Calculated properties

chalcopyrite MgSiAs$_{2}$ (space group I-42d) | HSE06 | calculated E$_{g}$ (direct) 1.839 eV; vs observed: optical gap = 1.83 eV (at an unstated temperature)
ordered GaP$_{0.2}$As$_{0.6}$Sb$_{0.2}$ (space group R3m) | HSE06 | calculated E$_{g}$ (direct) 0.422 eV
Al2B2P3Sb (space group R3m) | r²SCAN0 | calculated E$_{g}$ (direct) 2.421 eV
LiVSe$_{3}$ (space group Cm) | HSE06 | calculated E$_{g}$ (direct) 1.665 eV
BaSnO3 (space group R-3c) | GW (G0W0@PBE) | calculated E$_{g}$ (direct) 2.324 eV; vs observed: BaSnO3 (cubic perovskite, Pm-3m): smallest direct gap = 3.57 eV (single crystal, 300 K, STEM-EELS)
ordered Cd$_{0.25}$Zn$_{0.75}$Se$_{0.25}$Te$_{0.75}$ (space group Amm2) | r²SCAN+D4 | calculated E$_{g}$ (direct) 0.750 eV
BGaAlP$_{3}$ (space group P3m1) | LDA | calculated E$_{g}$ (direct) 1.023 eV
ordered Mg$_{0.5}$Cd$_{0.25}$Zn$_{0.25}$S (space group Amm2) | LDA | calculated E$_{g}$ (direct) 2.135 eV
K$_{2}$NaGaI$_{4}$ (space group P2/m) | HSE06 | calculated E$_{g}$ (direct) 3.916 eV
In$_{2}$Al$_{5}$As$_{6}$Sb (space group R3m) | r2SCAN | calculated E$_{g}$ (direct) 0.161 eV
ordered Cs$_{1.5}$Rb$_{0.5}$LiP (space group Pm), uniaxially strained by -1.5% along [100] | HSEsol | calculated E$_{g}$ (direct) 1.531 eV
ordered ZnS$_{0.4}$Se$_{0.6}$ (space group Imm2) | HSE06 | calculated E$_{g}$ (direct) 2.685 eV; vs observed: ZnS0.4Se0.6 (alloy, F-43m): band gap = 2.83 eV (film, optical transmittance)
InAl$_{2}$N$_{3}$ (space group I-4m2), uniaxially strained by +3% along [110] | r2SCAN | calculated E$_{g}$ (direct) 2.123 eV
Cd$_{2}$MgZn$_{3}$O$_{6}$ (space group P1) | HSEsol | calculated E$_{g}$ (direct) 1.954 eV
Al$_{3}$BSb$_{4}$ (space group Pmm2) | M05 | calculated E$_{g}$ (direct) 1.651 eV
Sc3InO6 (space group P-3m1) | LDA | calculated E$_{g}$ (direct) 2.715 eV
Na$_{3}$InP$_{2}$O$_{8}$ (space group C2/m) | mTASK | calculated E$_{g}$ (direct) 6.160 eV
AgBO$_{2}$ (space group C2/m) | HSE06 | calculated E$_{g}$ (direct) 3.236 eV
InGaO3 (space group R3c), +1.5% biaxial strain in the (0001) plane, other dimensions held | HSE06 | calculated E$_{g}$ (direct) 3.239 eV; vs observed: unstrained InGaO3 (β-Ga2O3 type, C2/m): band gap = 3.3 eV (approximate)
SrCdBiF (space group P4/nmm) | vdW-DF2 | calculated E$_{g}$ (direct) 0.349 eV
ordered HgSn$_{0.5}$Ge$_{0.5}$P$_{2}$ (space group I-4) | HISS | calculated E$_{g}$ (direct) 1.109 eV | hole effective mass m$_{h}$* harmonically averaged over directions 0.160 m_e
Sb$_{2}$SnSe$_{5}$ (space group P1), (001) in-plane biaxial strain of -2.4% | evGW@r²SCAN | calculated E$_{g}$ (direct) 2.609 eV
BeZn4SSe4 (space group R3m) | HSE12s | calculated E$_{g}$ (direct) 2.882 eV | hole effective mass m$_{h}$* harmonically averaged over directions 0.353 m_e
delafossite YCuO$_{2}$ (space group R-3m) | DSH | calculated E$_{g}$ (direct) 5.019 eV